Simulation summary

According to r²SCAN+rVV10 on rescaled r²SCAN geometries, F bound to the Si vacancy in trinickel silicide (#221) (F next to 12 Ni) (remark: not checked against measurements; it has a very soft mode at the vacancy, so its vibrations are rough) has a trapping energy of interstitial fluorine at the vacancy (positive if trapping is favourable, including r2SCAN zero-point energy) of 3.10 eV.

According to ωB97M-V//PBE0-D3(BJ), the gas-phase reaction InH3(py) → InH3 + pyridine (py: pyridine) (remark: this method missed its lab check) has a bond dissociation energy at 298 K (as an enthalpy) of 80.2 kJ/mol, a reaction Gibbs energy, Δ_rG, at T = 298 K and p = 1 bar of 38 kJ/mol, a reaction Gibbs energy, Δ_rG, at T = 500 K and p = 1 bar of 8 kJ/mol and a reaction Gibbs energy, Δ_rG, at T = 700 K and p = 1 bar of -21 kJ/mol.

According to r²SCAN, Zr_i in amorphous TiN (relaxed from the largest voids, mean over sites) (remark: a learned potential made the glass) has a Bader charge of Zr at its equilibrium site of 1.80 e, a V_Bader(Zr) at the energy minimum of 12.3 Å3, a Zr magmom, relaxed site of 0.0 μB and a shortest interatomic distance from Zr after relaxation of 2.10 angstrom.

At the r²SCAN ΔSCF level, an O atom (of a hydroxyl; neighbours Zn at 1.97 Å (which has 4 O), Zn at 2.01 Å (5 O), Zn at 2.05 Å (4 O); H at 0.980 Å; 0.98 Å from the defect) at interstitial H (charge +1; as a hydroxyl; nearest metals Zn at 2.3 Å, Zn at 2.4 Å, Ga at 2.5 Å, Zn at 2.5 Å and Zn at 2.6 Å) in amorphous GaZnO_x (Ga/Zn = 1/2) (remark: a learned potential made the glass; without the cell's charged background, about 0.2 eV higher per unit of positive charge) shows an E_B(O 1s) − ⟨E_B(O 1s, defect-free film)⟩ of 1.73 eV.

At the PBEsol level, the Hf-Nb-Ga compound Hf3Nb2Ga3 (#193) (r2SCAN structure) shows a ρλ along the a axis at constant λ of 35.2 ×10⁻¹⁶ Ω m², a resistivity–mean free path product for transport along c, constant-λ approximation of 26.1 ×10⁻¹⁶ Ω m² and a ρλ product (constant mean free path, from the direction-averaged conductivity) of 31.5 ×10⁻¹⁶ Ω m².

At the r²SCAN with a full core hole level, an O atom (neighbours In at 2.15 Å (which has 3 O), In at 2.17 Å (5 O), In at 2.19 Å (5 O), In at 2.37 Å (6 O); 2.45 Å from the defect) at an O vacancy (charge 0; the missing O was bonded to 3 In; nearest metals In at 1.5 Å, In at 1.9 Å, In at 2.6 Å, In at 3.0 Å and In at 3.5 Å) in a-In–Ga–Zn–O with cation ratio In:Ga:Zn = 10:1:1 (1 eV broadening, energy scale calibrated to ZnO's measured peak) (remark: such values missed their lab check; a learned potential made the glass) shows an E_onset (O K-edge, σ = 0.25 Mb) of 531.27 eV, an O K-edge XAS centroid (528–548 eV) of 538.11 eV, an energy of the 1st of 3 peaks in the oxygen K-edge X-ray absorption spectrum of 533.5 eV, an O K-edge NEXAFS peak energy (2nd peak out of 3) of 538.4 eV and an O K-edge XANES peak position (peak 3 of 3) of 547.0 eV.

At the ωB97X-D3(BJ) level, gaseous La(SH)2⁻ (singlet, anion of: bis(sulfanyl)lanthanum) (remark: a ground state's spin is unsure) shows a Hirshfeld charge q(La) of -0.15 e and a Hirshfeld charge q(SH) of each sulfanyl ligand of -0.43 e.

At the HSE06 (partly with r²SCAN force constants) + T-matrix and Boltzmann transport level, Mg-site Ti in rock salt magnesia (charge +2, no free-carrier scattering, 1e20 defects/cm³) (remark: the same calculation in r2SCAN missed its lab check on dopants that give free carriers) shows a phonon thermal conductivity at 300 K with the defect's mass mismatch but unchanged force constants of 49.3 W/m·K.

At the r²SCAN level, substitutional Os in diamond cubic silicon (#227) (charge 0) (remark: such values missed their lab check; one k-point can split like atoms by about 0.3 eV; the frozen core may make Si's shifts 10 to 20% too large) shows an initial-state Si 2p BE shift vs. the perfect crystal (avg. of 4 atoms, 2.3 Å from defect center) of -0.17 eV, an initial-state Si 2p BE shift vs. the perfect crystal (avg. of 11 atoms, 3.8 Å from defect center) of -0.03 eV, an initial-state Si 2p core-level binding energy shift relative to the pristine crystal for an atom 3.9 Å from the defect center of -0.04 eV and an initial-state Si 2p core-level binding energy shift relative to the pristine crystal for an atom 4.5 Å from the defect center of -0.04 eV.

According to r²SCAN+rVV10 on r²SCAN geometries, cleavage through a sheet of Mg on Ru sites in the (0001) plane of Ru (P63/mmc) (3.95 Mg per nm² or 1 per 4 primitive cells of the plane, neutral cell, cut between atomic planes 2.13 Å apart) (remark: not checked against measurements) has a rigid ΔW_sep per Mg atom (doped minus pure crystal) of -1.30 eV, a peak cohesive stress in unrelaxed cleavage, approximated by the stress at r2SCAN's peak-stress opening of 36.5 GPa and a relative change in peak traction compared with the pure crystal, estimated at the r2SCAN peak opening of -13.1 %.

According to r²SCAN+rVV10//PBE0-D3(BJ), the gas-phase reaction BH2N(C(CH3)(NCH3))(CH3) → CH3NC(CH3)NCH2 + BH3 (remark: not checked against measurements) has a ΔH_rxn at 298 K of 282.0 kJ/mol.

At the r²SCAN level, monoclinic (P21/c) Hf0.5Zr0.5O2 with Lu on 6.25% of the cation sites and compensating vacancies on 1.56% of the O sites (clamped to the polar phase's (111) plane at +2% biaxial strain, in its own lowest orientation, one quasi-random Hf15Zr15Lu2O63 cell) (remark: not checked against measurements) shows a tr(ε^S)/3 (static, relative) of 19.7, a strain-clamped static relative permittivity normal to the film, long axis at about 55° and twofold axis at about 55° to the normal, which lies in the obtuse angle of 20.1, a tr(ε_∞)/3 of 4.77, a smallest principal component of the clamped static dielectric tensor of 16.6, a middle principal static relative permittivity at fixed strain of 20.7 and a largest eigenvalue of the static dielectric tensor at fixed strain of 21.7.

At the HSE06 level, Hg on Ga's site in beta-Ga2O3 (C2/m) (in its lowest form at each charge) (remark: the supercell may bias an open shell's anisotropy; not checked against measurements) shows a (+1/0) charge transition level above the VBM at -1.5% hydrostatic volume change of 1.154 eV, a (+1/0) charge transition level above the VBM at +1.5% hydrostatic volume change of 1.096 eV, an ε(+1/0) − E_VBM at -2% biaxial (001) strain of 1.210 eV, an ε(+1/0) − E_VBM at +2% biaxial (001) strain of 0.946 eV, a defect level E(+1/0) − E_v, uniaxially stressed along [100] to -1% strain of 1.122 eV and a defect level E(+1/0) − E_v, uniaxially stressed along [100] to +1% strain of 1.123 eV.

According to r²SCAN+rVV10//rev-vdW-DF2, CH3C(C)CH3 adsorbed on the Ni (111) facet (remark: the same calculation in rev-vdW-DF2 missed its lab check) has an E_form using CH4 gas and H2 gas as references of 3.25 eV.

When InAg2Li (Fm-3m) is measured, a = 6.57 Å (diffraction). At the r²SCAN level, Heusler InAg2Li (#225) shows a lattice constant a of 6.5725 angstrom.

At the scalar-relativistic r²SCAN level, an isolated neutral N–Ca atom pair (lowest electronic state found, relative to the separate atoms) (remark: not checked against measurements) shows an interaction energy ΔE_int at 1.5 Å of 0.008 eV, an interaction energy ΔE_int at 1.6 Å of -1.010 eV and an interaction energy ΔE_int at 1.8 Å of -1.808 eV.